According to PET-MAD-S 1.6 (machine-learned potential), TiSn2Si3O12 (P2) has a volume of 15.2 Å³/atom.
At the GFN1-xTB (tight binding) level, ordered Sn0.5Ge0.5 (P6_3mc) (+2.4% biaxial strain in the (11-20) plane) shows a volume of 29.0 Å³/atom.
According to PBE+D3(BJ), HfAsI (P3m1) (-1% biaxial strain in the (0001) plane) has a volume of 26.8 Å³/atom.
According to PBEsol, Ag3AuIn4N4I4 (C2) (-1.2% uniaxial strain along [010]) has a volume of 23.8 Å³/atom.
According to MACE-MPA-0 (machine-learned potential), MgSnO2 (P-6m2) has a volume of 15.5 Å³/atom.
At the PBEsol level, Ir7Pt (Cmmm) shows a volume of 14.2 Å³/atom.
At the r²SCAN level, Ti2P (P-62m) shows a volume of 14.7 Å³/atom.
According to SevenNet-0 (machine-learned potential), Zr10SiAsSb6 (P-31m) has a volume of 21.4 Å³/atom.
According to PBE, cubic zirconia has a volume of 11.2 Å³/atom. In the lab, it shows a volume of 11.34 Å³/atom (diffraction).
At the PBE+D3(BJ) level, AgInCl4 (R-3m) shows a volume of 23.4 Å³/atom.
At the GFN1-xTB (tight binding) level, InGa2Al3P6 (Pm) (+0.5% biaxial strain in the (010) plane) shows a volume of 22.5 Å³/atom.
At the PBE level, FePb2TaO6 (Fm-3m) (-1% uniaxial strain along [001]) (remark: not the ground state) shows a volume of 12.6 Å³/atom.
At the LDA level, Lu2GaScO6 (P-6m2) shows a volume of 12.1 Å³/atom.
At the r²SCAN level, silica (SiO2) (C222_1) (-1% biaxial strain in the (001) plane) shows a volume of 14.6 Å³/atom. Measurements on unstrained SiO2 (C2221) find a volume of 15.08 Å³/atom (diffraction).
According to MACE-MPA-0 (machine-learned potential), Pd2Ag (Cmcm) (at 8 GPa) has a volume of 15.4 Å³/atom.
At the SevenNet-l3i5 (machine-learned potential) level, ordered Al0.5Ga0.5P (P-4m2) (P-4m2 order with 67% unlike pairs) shows a volume of 20.8 Å³/atom.
According to PBE, AlBP2 (R3m) (at 3 GPa) has a volume of 16.0 Å³/atom.
At the LDA level, Ni4B3 (C2/c) shows a volume of 8.1 Å³/atom. Experimentally, it has a volume of 8.52 Å³/atom (diffraction).
According to SevenNet-0 (machine-learned potential), Ge4SSeTe2 (C2/m) has a volume of 24.3 Å³/atom.
According to MACE-MPA-0 (machine-learned potential), pyrite-type SiP2 (Pa-3) has a volume of 15.8 Å³/atom. In experiments on it, the volume is 15.28 Å³/atom (diffraction).
According to PBE+D4, calcium chloride (CaCl2) (Fm-3m) (+1% biaxial strain in the (001) plane) has a volume of 25.5 Å³/atom. Measurements on unstrained CaCl2 (Pnnm) find a volume of 28.09 Å³/atom (diffraction).
At the Stillinger-Weber (force field) level, CdHgZnSe3 (Imm2) shows a volume of 26.1 Å³/atom.
At the PBE level, Co3Ir (Pmm2) shows a volume of 11.9 Å³/atom.
At the r²SCAN level, Ta2MoC3 (C2/m) (+1.5% uniaxial strain along [001]) shows a volume of 11.0 Å³/atom.
According to PET-OMat-S+D3(BJ) (machine-learned potential), ordered W0.5Mo0.5Se2 (P-6m2) has a volume of 19.9 Å³/atom.
According to MACE-MPA-0 (machine-learned potential), ordered Sn0.5Si0.5C (P3m1) has a volume of 14.2 Å³/atom.
At the PET-OMat-S (machine-learned potential) level, LiRh4Au2Cd (Pmmm) shows a volume of 15.7 Å³/atom.
According to PET-OMat-S (machine-learned potential), cubic lead zirconate (Pm-3m) (at 6 GPa) has a volume of 14.2 Å³/atom. Measurements on PbZrO3 (Pbam) at ambient pressure find a volume of 14.25 Å³/atom (300 K, diffraction).
According to PBE+D3(BJ), WMo3S5Se3 (Cm) (-0.75% biaxial strain in the (100) plane) has a volume of 18.0 Å³/atom.
At the PBEsol level, GePb5 (I-4m2) (at 1 GPa) shows a volume of 36.8 Å³/atom.
According to PET-OMat-S+D3(BJ) (machine-learned potential), MgInSe2I (P2/m) has a volume of 28.1 Å³/atom.
At the r²SCAN level, InGaO3 (R32) shows a volume of 11.2 Å³/atom. When InGaO3 (P63/mmc) is measured, the volume is 11.42 Å³/atom (diffraction).